Formula & Space group & System & Method & Remark & Highest-frequency Γ mode without LO–TO splitting [cm-1] & expt. \\
\hline
TaW3Mo4 & Pmmm & -1.5% biaxial strain in the (100) plane & PET-OMat-S (machine-learned potential) & without LO-TO splitting & 270 & - \\
Ag$_6$Si & C2/m & - & DFT (r2SCAN) & without LO-TO splitting & 263 & - \\
V$_2$Co$_3$Ni & Cmmm & at 5 GPa & PET-OMat-S (machine-learned potential) & without LO-TO splitting & 317 & - \\
LaScAl$_2$ & Fm-3m & - & DFT (PBEsol) & without LO-TO splitting & 245 & - \\
ordered Zr$_{0.5}$Ti$_{0.5}$Zn$_2$ & F-43m & +0.75% biaxial strain in the (001) plane & DFT (PBEsol) & without LO-TO splitting & 296 & - \\
Ba$_2$MgInZn$_2$Ga$_4$ & C222 & -1.5% biaxial strain in the (001) plane, other dimensions held & DFT (r2SCAN) & without LO-TO splitting & 251 & - \\
AgInSe2 & R-3m & -1.5% biaxial strain in the (11-20) plane & MACE-MPA-0 (machine-learned potential) & without LO-TO splitting & 147 & unstrained AgInSe2 (I-42d): highest zone-centre phonon = 219 cm⁻¹ (single crystal, polarised far-infrared reflectivity at room temperature) \\
ferroelectric LiTaO$_3$ & R3c & -1.5% uniaxial strain along [0001] & DFT (r2SCAN) & without LO-TO splitting & 923 & - \\
PbSnSSe & R3m & - & DFT (r2SCAN) & without LO-TO splitting & 228 & - \\
Cu$_2$Pt$_3$ & P-3m1 & - & PET-OMAD-S (machine-learned potential) & without LO-TO splitting & 254 & - \\
LaMoN2 & P4/mmm & - & PET-OMat-S (machine-learned potential) & without LO-TO splitting & 545 & - \\
RbSbTe$_2$ & R3m & - & PET-MAD-S 1.6 (machine-learned potential) & without LO-TO splitting & 145 & - \\
TaW$_2$Mo & Immm & at 4 GPa & DFT (PBEsol) & without LO-TO splitting & 259 & - \\
AgNi$_4$Zn$_5$ & P4/mmm & - & DFT (PBEsol) & without LO-TO splitting & 262 & - \\
Li$_2$MgHgF$_6$ & R3 & +1% uniaxial strain along [0001] & DFT (PBEsol) & without LO-TO splitting & 436 & - \\
Pb$_2$HgZnTe$_4$ & Pmm2 & - & DFT (PBEsol) & without LO-TO splitting & 159 & - \\